Calculated properties

a learned potential, at 300 K with vibrations, on a structure that the potential relaxed and DFT didn't run on tetragonal Ag4Al2Y (I4/mmm) finished: volume at 300 K with vibrations by a learned potential = 18.23 Å³ per atom
DD-r2SCANH with spin-orbit coupling run on YSAG (Al3O12Sc2Y3) finished: excess of the least direct gap over the band gap by DD-r2SCANH = 0.00 eV
HSE06+D3 run on triclinic BrF3RbSb (P-1) finished: net magnetic moment = 0.00 μB/atom
DFT-r2SCAN run on tetragonal Ge2Ir2U(100) slab (P4/nmm) finished: work function = 4.26 eV
r2SCANh run on monoclinic Ca2MoO5 (C2) (remark: without LO-TO splitting) finished: highest zone-center phonon frequency = 839 cm-1
DFT-r2SCAN run on AlGeTe3 (R-3) finished: formation energy = -0.31 eV/atom
DFT-r2SCAN run on powellite (CaMoO4), (001) facet finished: ionization energy = 7.74 eV
PBE0 run on monoclinic Dy2MgO6Ti (P2_1/c) finished: static dielectric constant = 23.2; vs experiment: static permittivity = 23 (ceramic, at 10 GHz)
DFT-r2SCAN run on Nb3Rh7 (C2/m) finished: resistivity at 300 K of a square wire 8 nm wide in r2SCAN, with any correction for spin-orbit coupling = 36.6 μΩ cm, Drude lifetime of the electrons at 300 K in r2SCAN, with any correction for spin-orbit coupling = 10.4 fs, phonon-limited resistivity at 77 K by Ziman's formula in r2SCAN, with any correction for spin-orbit coupling = 4.14 μΩ cm, plasma energy in r2SCAN, with any correction for spin-orbit coupling = 4.04 eV, rise of the phonon-limited resistivity with temperature at 300 K in r2SCAN, with any correction for spin-orbit coupling = 0.364 % per K, ratio of the highest to the lowest resistivity by direction = 1.91
evGW0 run on tetragonal S4SnZn2 (I-4) finished: calculated band gap = 3.17 eV
DFT-HSE06 run on monoclinic O3SrTe (P2_1/c) finished: lattice thermal conductivity in its best direction at 300 K by the Boltzmann equation in HSE06 = 1.82 W/(m K)
PBEsol, with HSE06's band energies run on rhombohedral O6Rb2TeTi (R3) finished: weighted hole mobility, the mobility times the density-of-states mass to the power 3/2 = 14 cm²/(V s), hole mobility in the basal plane, where the crystal is tetragonal, trigonal or hexagonal = 0.0 cm²/(V s)
Boltzmann equation in r2SCAN run on tetragonal AgGa2NaO4 (I-4) finished: share of the lattice thermal conductivity that is tunnelling between modes at 300 K by the Boltzmann equation in r2SCAN = 7.97 %, ratio of the best direction's lattice thermal conductivity to the worst's at 300 K by the Boltzmann equation in r2SCAN = 1.16, lattice thermal conductivity in its worst direction at 300 K by the Boltzmann equation in r2SCAN = 3.01 W/(m K), mean width of the phonons, as a share of their frequency, at 300 K by the Boltzmann equation in r2SCAN = 3.08 %, mean lattice thermal conductivity at 300 K by the Boltzmann equation in r2SCAN = 3.33 W/(m K)
DFT-r2SCAN run on hexagonal B2Rh3Y (P6/mmm) finished: formation energy = -0.77 eV/atom
optB86b-vdW run on hexagonal IrLa (P6_3/mmc) finished: formation energy = -0.70 eV/atom
DFT-r2SCAN run on orthorhombic Ce2Co3Ga5 (Ibam) finished: formation energy = -0.42 eV/atom
DFT-r2SCAN run on orthorhombic BaNb8O14 (Pbam) finished: density = 6.39 g/cm³, energy above competing phases = -26 meV/atom, cohesive energy = 6.83 eV/atom
r2SCAN+rVV10 run on chalcopyrite As2CdSn finished: formation energy = -0.18 eV/atom; vs experiment: formation enthalpy = -60.7 kJ/mol, or -0.157 eV/atom
DFT-HSE06 run on inverse spinel NiFe2O4 (Imma), temperature: 300 (remark: without scattering by spins) finished: lattice thermal conductivity in its best direction at 300 K by the Boltzmann equation in HSE06 = 28.32 W/(m K), mean lattice thermal conductivity with one isotope of each element at 300 K by the Boltzmann equation in HSE06 = 27.75 W/(m K), lattice thermal conductivity along a at 300 K by the Boltzmann equation in HSE06 = 28.32 W/(m K), lattice thermal conductivity along b at 300 K by the Boltzmann equation in HSE06 = 27.64 W/(m K), lattice thermal conductivity along c at 300 K by the Boltzmann equation in HSE06 = 26.58 W/(m K); vs experiment: NiFe2O4 (Fd-3m): thermal conductivity = 12.3 W/(m K) (polycrystal, 93.3% dense, 300 K, laser flash diffusivity); NiFe2O4 (inverse spinel, Fd-3m): thermal conductivity = 3.8 W/(m K) (298 K, approximate value)
DFT-r2SCAN run on orthorhombic Fe3Ni(021) slab (Cmmm) finished: surface energy = 2.57 J/m2
r2SCAN+U run on Mn2TiO4 (Pnma) finished: bulk modulus = 112 GPa
strained cells' stresses (r2SCAN) run on orthorhombic CsN2P (Cmce), temperature: 600, bands: hse06, carriers: holes, doping: 19 finished: longitudinal modulus, as AMSET was given it = 56 GPa
DFT-r2SCAN run on hexagonal Hf2HgN (P6_3/mmc) finished: formation energy = -1.10 eV/atom
DFT-r2SCAN run on orthorhombic BNbRu(311) slab (Pmma) finished: work function = 4.48 eV